First-principles data

Task: estimate the PBE+D3(BJ) result for trigonal Mo₂ReS₈Sn in P3m1, no. 156.
Answer: calculated density 5.651 g cm⁻³, average nearest-neighbor distance ⟨dNN⟩ 2.444 angstrom, lattice constant a 3.284 angstrom, unit-cell parameter c 23.70 angstrom and mean distance d_avg of the 6 nearest atoms from the Sn site 2.525 angstrom

In experiments on unstrained Nb3Sb (β-W, Pm-3n), the density is 9.126 g/cm³.
Task: estimate the DFT-PBE result for Nb3Sb in Pm-3n (-1% uniaxial strain along [110]).
Answer: calculated density 9.046 g cm⁻³, average nearest-neighbor distance ⟨dNN⟩ 2.712 angstrom, shortest Sb–neighbor distance in the first coordination shell 2.936 angstrom, distance from antimony to the furthest atom in its first coordination sphere 2.957 angstrom and mean strain normal to the load axis 0.310 %

Task: estimate the DFT-PBE result for tetragonal O₇Sr₃Zr₂ in I4/mmm, no. 139.
Answer: calculated density 5.062 g cm⁻³, average nearest-neighbor distance ⟨dNN⟩ 2.212 angstrom, lattice constant a 4.166 angstrom, unit-cell parameter c 21.06 angstrom and mean distance d_avg of the 6 nearest atoms from the Zr site 2.089 angstrom

Q: What does DFT-PBEsol give for tetragonal AlGa₂N₄Sb in P4̄2m, no. 111?
A: The calculated density is 5.580 g cm⁻³, the average nearest-neighbor distance ⟨dNN⟩ is 1.979 angstrom, the lattice constant a is 4.695 angstrom, the unit-cell parameter c is 4.646 angstrom and the mean distance d_avg of the 4 nearest atoms from the Sb site is 2.214 angstrom.

Task: estimate the DFT-PBE result for SnTiWTe6 in Cm.
Answer: calculated density 6.993 g cm⁻³, average nearest-neighbor distance ⟨dNN⟩ 2.790 angstrom, lattice constant a 15.56 angstrom, unit-cell parameter b 3.738 angstrom, unit-cell parameter c 9.525 angstrom and ∠(a, c) of the conventional cell 107.0 degrees

Q: What does DFT (r2SCAN) give for monoclinic HfN₂Nb in C2/m, no. 12?
A: The calculated density is 11.15 g cm⁻³ and the average nearest-neighbor distance ⟨dNN⟩ is 2.217 angstrom.

Task: estimate the DFT-PBE result for cubic AlIn in Fd3̄m, no. 227.
Answer: calculated density 5.271 g cm⁻³, average nearest-neighbor distance ⟨dNN⟩ 3.161 angstrom and lattice constant a 8.941 angstrom

Task: estimate the rev-vdW-DF2 result for W2S3Se in P-6m2 (P-6m2 order with 15% unlike pairs).
Answer: calculated density 8.052 g cm⁻³, average nearest-neighbor distance ⟨dNN⟩ 2.448 angstrom, lattice constant a 3.203 angstrom and unit-cell parameter c 25.21 angstrom

Q: What does DFT-PBEsol give for trigonal C₃Ge₃Pb₂Si₄ in P3m1, no. 156?
A: The calculated density is 5.902 g cm⁻³, the average nearest-neighbor distance ⟨dNN⟩ is 2.163 angstrom, the lattice constant a is 3.702 angstrom, the unit-cell parameter c is 18.50 angstrom and the avg. 1NN shell distance (Pb site) is 2.282 angstrom.

Q: What does DFT-PBE give for cubic AsMo₆Sn in Pm3̄, no. 200?
A: The calculated density is 9.965 g cm⁻³, the average nearest-neighbor distance ⟨dNN⟩ is 2.552 angstrom, the lattice constant a is 5.042 angstrom and the mean distance d_avg of the 12 nearest atoms from the Sn site is 2.832 angstrom.

Task: estimate the rev-vdW-DF2 result for Sb4NI in P3m1.
Answer: calculated density 6.623 g cm⁻³, average nearest-neighbor distance ⟨dNN⟩ 2.790 angstrom, lattice constant a 3.880 angstrom, unit-cell parameter c 24.15 angstrom and mean distance d_avg of the 3 nearest atoms from the Sb site 2.768 angstrom

In the lab, NiO6Sb2 (P-31m) shows a = 5.076, c = 4.533 Å (powder XRD).
Q: What does DFT-PBEsol give for rosiaite-type NiO₆Sb₂?
A: The calculated density is 6.492 g cm⁻³, the average nearest-neighbor distance ⟨dNN⟩ is 2.018 angstrom, the lattice constant a is 5.184 angstrom, the unit-cell parameter c is 4.376 angstrom and the mean distance d_avg of the 6 nearest atoms from the Sb site is 2.007 angstrom.